Computed values

A Pb$_\text{Cr}$ center in cuprous chromite (space group C2/m) (sublattice concentration 1/8) was studied in DFT (PBEsol), where its unit cell dimension a equals 5.228 Å, its lattice parameter b equals 3.020 Å, its unit cell dimension c equals 5.961 Å, its ⟨d⟩ from the doped site to its 6 NNs equals 2.337 Å and its ΔV/V (per-atom volumes) equals 7.193 %.
Ti$_3$MoSi$_4$ (space group Pmmm) ((010) biaxial strain ε$_∥$ = -1.5%, ordered-cell indexing) was studied in DFT (PBEsol), where its unit cell dimension a equals 3.440 Å, its lattice parameter b equals 4.400 Å and its unit cell dimension c equals 7.399 Å.
A Bi$_\text{S}$ center (next to 1 Ta and 2 W) in TaNbW$_2$S$_8$ (space group Pmm2) (12.5% Bi-doped) was studied in PBE+D3(BJ), where its unit cell dimension a equals 3.202 Å, its lattice parameter b equals 12.60 Å, its unit cell dimension c equals 5.601 Å, its ⟨d⟩ from the doped site to its 3 NNs equals 3.014 Å and its ΔV/V (per-atom volumes) equals 4.244 %.
Y substituting for Ca (4-fold site) in Ca2Sn (space group Pnma) (1 in 16) was studied in DFT (PBE), where its unit cell dimension a equals 7.671 Å, its lattice parameter b equals 5.163 Å, its unit cell dimension c equals 9.597 Å, its ⟨d⟩ from the doped site to its 4 NNs equals 3.122 Å and its ΔV/V (per-atom volumes) equals -1.170 %.
Within PBE+D3(BJ), Bi substituting for Te (site 6 of 8) in W3MoTe8 (space group Pm) (6.25% Bi) is found to have a unit cell dimension a of 6.281 Å, a lattice parameter b of 3.476 Å, a unit cell dimension c of 13.39 Å, a ⟨d⟩ from the doped site to its 3 NNs of 2.843 Å and a ΔV/V (per-atom volumes) of -0.337 %.
A Zn$_\text{Al}$ center in ScGa$_2$AlO$_6$ (space group R3) (sublattice concentration 1/4) was studied in DFT (PBE), where its unit cell dimension a equals 5.112 Å, its unit cell dimension c equals 13.73 Å, its ⟨d⟩ from the doped site to its 6 NNs equals 2.116 Å and its ΔV/V (per-atom volumes) equals 1.831 %.
B20 cobalt monosilicide (space group P2$_1$3) was studied in DFT (PBE), where its unit cell dimension a equals 4.429 Å, its calculated density equals 6.654 g cm⁻³, its mean nearest-neighbor separation equals 2.316 Å and its minimum nearest-neighbour distance equals 2.316 Å. When it is measured, a = 4.45 Å (cP8) and the density is 6.5 g/cm³ (B20).
Within DFT (PBEsol), HfTiGe$_2$Si$_2$ (space group F222) is found to have a unit cell dimension a of 4.997 Å, a lattice parameter b of 8.537 Å, a unit cell dimension c of 8.799 Å, a calculated density of 7.570 g cm⁻³, a mean nearest-neighbor separation of 2.617 Å and a mean bond length at the Hf site for 10-fold coordination of 2.777 Å.
Within DFT (PBEsol), ordered Cd$_{0.5}$Zn$_{0.5}$S (space group Cmc2$_1$) ((10$\bar{1}$0) biaxial strain ε$_∥$ = -2%, ordered-cell indexing) is found to have a unit cell dimension a of 3.859 Å, a lattice parameter b of 6.965 Å and a unit cell dimension c of 12.80 Å.
Within DFT (PBEsol), orthorhombic NiGe (space group Pnma) is found to have a unit cell dimension a of 5.326 Å, a lattice parameter b of 3.429 Å, a unit cell dimension c of 5.746 Å, a calculated density of 8.312 g cm⁻³, a mean nearest-neighbor separation of 2.324 Å and a minimum nearest-neighbour distance of 2.324 Å. Experiment gives it a = 5.381, b = 3.428, c = 5.811 Å (on the paper's own axes).
TaPtAl2 (space group Pmc21) was studied in DFT (PBEsol), where its unit cell dimension a equals 4.526 Å, its lattice parameter b equals 5.672 Å, its unit cell dimension c equals 4.862 Å, its calculated density equals 11.44 g cm⁻³, its mean nearest-neighbor separation equals 2.710 Å and its minimum nearest-neighbour distance equals 2.685 Å.
Within DFT (PBEsol), a F$_\text{O}$ center (site 1 of 3) in ordered Ge$_{0.25}$Si$_{0.75}$O$_2$ (space group Cmmm) (sublattice concentration 1/16) is found to have a unit cell dimension a of 5.974 Å, a lattice parameter b of 6.187 Å, a unit cell dimension c of 5.589 Å, a ⟨d⟩ from the doped site to its 3 NNs of 2.002 Å and a ΔV/V (per-atom volumes) of 3.406 %.
Within DFT (PBEsol), a Sc$_\text{Nb}$ center in NbZrO$_4$ (space group P$\bar{4}$m2) (-2.4% biaxial strain in the (001) plane, 1/4 doping) is found to have a unit cell dimension a of 3.473 Å, a unit cell dimension c of 5.183 Å, a ⟨d⟩ from the doped site to its 8 NNs of 2.210 Å and a ΔV/V (per-atom volumes) of 1.030 %.
Within DFT (PBEsol), ordered PbS$_{0.25}$Se$_{0.75}$ (space group Pmmm) is found to have a unit cell dimension a of 4.274 Å, a lattice parameter b of 6.074 Å and a unit cell dimension c of 8.553 Å.
A N$_\text{O}$ center (next to 1 Ga and 3 Mg) in AlGaMgO$_4$ (space group R3m) (25% N-doped) was studied in DFT (PBE), where its unit cell dimension a equals 3.145 Å, its unit cell dimension c equals 26.95 Å, its ⟨d⟩ from the doped site to its 4 NNs equals 2.051 Å and its ΔV/V (per-atom volumes) equals 3.395 %.
Within DFT-LDA, zircon (ZrSiO$_4$) is found to have a unit cell dimension a of 6.571 Å and a unit cell dimension c of 5.956 Å. Measurements on it find a = 6.606, c = 5.977 Å (zircon, tetragonal).